Simulation summary

PtPb (P63/mmc, #194); DFT (PBE); volume 23.1 Å³ per atom [measured: volume 21.49 Å³/atom (diffraction)]
Pd2In3 (P-3m1, #164); r2SCANh; volume 19.9 Å³ per atom
chalcopyrite silver indium sulfide; r2SCAN0; volume 24.5 Å³ per atom [measured: volume 24.16 Å³/atom (diffraction)]
Ni (Fm-3m); RPBE; volume 11.2 Å³ per atom [measured: volume 10.94 Å³/atom (diffraction)]